{"formula": "In3GaSe4", "sg": "Cmmm, #65", "xc": "WC", "average DOS within approximately ±0.2 eV of the Fermi level [states/eV per atom]": 0.378}
{"formula": "HfZrGe2O8", "sg": "I-4, #82", "xc": "PBE", "remark": "without LO-TO splitting", "highest Γ-point phonon frequency [1/cm]": 744}
{"formula": "Al3O4", "sg": "Imma", "case": "at 3 GPa", "xc": "r2SCAN", "average DOS within approximately ±0.4 eV of the Fermi level [states/eV per atom]": 0.174}
{"formula": "WAl", "sg": "P4/mmm, #123", "xc": "LDA", "V/N [Å^3/atom]": 14.8}
{"formula": "α-SnO", "sg": "P4/nmm, #129", "case": "(001)-plane biaxial strain: +1%", "xc": "optB88-vdW", "remark": "doubtful: the pseudopotential, basis or grid may have caused an error; without LO-TO splitting", "highest Γ-point phonon frequency [1/cm]": 539}
{"formula": "Al3GaP4", "sg": "Cm", "case": "+3.6% uniaxial strain along [010]", "xc": "PET-MAD-S 1.6 (machine-learned potential)", "V/N [Å^3/atom]": 20.9}
{"formula": "NbMoRuCo", "sg": "Pmmm, #47", "case": "(100) biaxial strain, ε_∥ = +1%, ε_⊥ = 0", "xc": "LDA", "average DOS within approximately ±0.2 eV of the Fermi level [states/eV per atom]": 1.056, "⟨v_F⟩ [10⁵ m/s]": 4.541, "strain energy E_s [meV/atom]": 4.770, "mean in-plane normal stress in the tension-positive convention [GPa]": 5.542}
{"formula": "W2Mo2SeTe7", "sg": "P3m1, #156", "case": "(0001)-plane biaxial strain: -2%", "xc": "rev-vdW-DF2", "a-axis length [Å]": 3.434, "c [Å]": 28.22, "ρ [g/cm3]": 8.827, "mean nearest-neighbour (NN) spacing [Å]": 2.693, "minimum distance from Mo to its nearest neighbors [Å]": 2.714, "largest Mo–ligand distance in the first coordination shell [Å]": 2.716}
{"formula": "Ag2In", "sg": "Cm", "case": "-1.2% biaxial strain in the (001) plane", "xc": "r2SCAN", "a-axis length [Å]": 14.29, "cell parameter along the b axis [Å]": 3.114, "c [Å]": 5.110, "ρ [g/cm3]": 9.701, "mean nearest-neighbour (NN) spacing [Å]": 2.899, "minimum distance from In to its nearest neighbors [Å]": 2.893}
{"formula": "rutile SnO2", "case": "(001)-plane biaxial strain: -1.6%", "observed": "unstrained SnO2 (rutile, P42/mnm): highest zone-centre phonon = 782 cm⁻¹ (single crystal, B2g)", "xc": "PBEsol", "remark": "without LO-TO splitting", "highest Γ-point phonon frequency [1/cm]": 760}
{"formula": "zinc-blende CdS", "sg": "F-43m, #216", "case": "+1.5% [111] uniaxial strain", "observed": "unstrained CdS (F-43m): volume = 24.81 Å³/atom (diffraction)", "xc": "PET-OMat-S (machine-learned potential)", "V/N [Å^3/atom]": 26.3}
{"formula": "SnMoSe4", "sg": "P-6m2, #187", "xc": "LDA", "remark": "doubtful: it includes the strain energy of another functional's geometry", "E_f [eV atom⁻¹]": -0.29}
{"formula": "SnGe3Si2N8", "sg": "Pm, #6", "case": "(001) biaxial strain, ε_∥ = +1.6%, ε_⊥ = 0", "xc": "PBEsol", "mean nearest-neighbour (NN) spacing [Å]": 1.812, "minimum distance from Si to its nearest neighbors [Å]": 1.751, "largest Si–ligand distance in the first coordination shell [Å]": 1.830}
{"formula": "InAl2Sb3", "sg": "P3m1", "xc": "PBEsol", "K_0 [GPa]": 50}
{"formula": "RuFe3C4", "sg": "R3, #146", "xc": "LDA", "remark": "doubtful: the gap is so narrow that the bands may be inverted", "m_e* [mₑ]": 1.26}
{"formula": "GaAl3O6", "sg": "R3, #146", "observed": "GaAl3O6 (alloy, R-3c): band gap = 7.88 eV (film, XPS energy-loss onset)", "xc": "GW (G0W0 from PBE)", "calculated direct band gap [eV]": 7.026}